DFT results

compound & space group & case & method & remark & highest zone-center phonon [cm⁻¹] & measured \\
\hline
TiMo$_{4}$Ru & C2/m & - & PET-OMat-S (machine-learned potential) & without LO-TO splitting & 279 & - \\
antifluorite dimagnesium silicide & - & - & PBEsol+D3(BJ) & doubtful: differences from other cells or methods may come from unequal k-meshes, smearings or other settings; without LO-TO splitting & 303 & highest zone-centre phonon 266.9 cm⁻¹ (300 K, infrared-active TO mode) \\
La$_{3}$Co$_{2}$Zn$_{2}$ & C2/m & - & PET-OMat-S (machine-learned potential) & without LO-TO splitting & 184 & - \\
V$_{3}$Fe$_{2}$Pt & P3m1 & - & DFT-PBEsol & without LO-TO splitting & 296 & - \\
CoFeAl & I4mm & - & SevenNet-l3i5 (machine-learned potential) & doubtful: it relaxed to a cell whose proportions differ from the given one's by over 8%; without LO-TO splitting & 310 & - \\
HfNb$_{2}$NiSi$_{4}$ & Pm & - & MACE-MPA-0 (machine-learned potential) & without LO-TO splitting & 428 & - \\
YZrFeGe$_{2}$ & C2/m & - & MACE-MPA-0 (machine-learned potential) & without LO-TO splitting & 287 & - \\
Ca8Li6AlCd & Cmmm & - & SevenNet-l3i5 (machine-learned potential) & without LO-TO splitting & 235 & - \\
C15 ScNi$_{2}$ & - & at 2.5 GPa & PET-MAD-S 1.6 (machine-learned potential) & without LO-TO splitting & 343 & - \\
SrY$_{4}$Te$_{5}$ & R-3m & - & PET-OMat-S (machine-learned potential) & without LO-TO splitting & 167 & - \\
Pd$_{2}$CuGa & P4/mmm & under biaxial strain of -0.8% in the (001) plane & PET-OMat-S (machine-learned potential) & without LO-TO splitting & 218 & - \\
Cs$_{2}$TiF$_{2}$Cl$_{4}$ & C2/m & - & PET-MAD-S 1.6 (machine-learned potential) & without LO-TO splitting & 629 & - \\
Ba$_{2}$Ca$_{2}$Zn$_{2}$AsPBi$_{2}$ & Cm & - & MACE-MPA-0+D3(BJ) (machine-learned potential) & without LO-TO splitting & 235 & - \\
La$_{4}$BiAs$_{2}$Te & P2/m & - & DFT-HSE06 & without LO-TO splitting & 163 & - \\
Y$_{2}$NiPtGa$_{4}$Al$_{8}$ & I4/mmm & - & SevenNet-l3i5 (machine-learned potential) & without LO-TO splitting & 350 & - \\
Na$_{2}$PdNiH$_{6}$ & P-3m1 & - & MACE-MPA-0 (machine-learned potential) & without LO-TO splitting & 1449 & - \\
B1 cadmium monoxide & - & uniaxial [001] strain of +1.5% & DFT-r2SCAN & without LO-TO splitting & 283 & unstrained CdO (rocksalt, Fm-3m): highest zone-centre phonon 262 cm⁻¹ (infrared measurements) \\
C$_{10}$Br$_{8}$N$_{2}$ & P2$_{1}$/c & at 2 GPa & MACE-MPA-0+D3(BJ) (machine-learned potential) & without LO-TO splitting & 2036 & - \\
TlRbK$_{2}$Cl$_{4}$ & P2/m & - & DFT-PBEsol & without LO-TO splitting & 148 & - \\
MnFe$_{2}$MgN & P4/mmm & - & SOGGA & without LO-TO splitting & 598 & - \\
Ti$_{3}$Ir$_{2}$Cu & P-3m1 & - & MACE-MPA-0 (machine-learned potential) & without LO-TO splitting & 238 & - \\
Co$_{2}$Al$_{2}$Si & P-3m1 & - & DFT-HSE06 & without LO-TO splitting & 394 & - \\
Hg$_{3}$S$_{2}$Se & R3m & - & Stillinger-Weber (force field) & without LO-TO splitting & 343 & - \\
Hf$_{3}$RhFe$_{2}$Al$_{3}$ & P-62m & - & DFT-PBEsol & without LO-TO splitting & 355 & - \\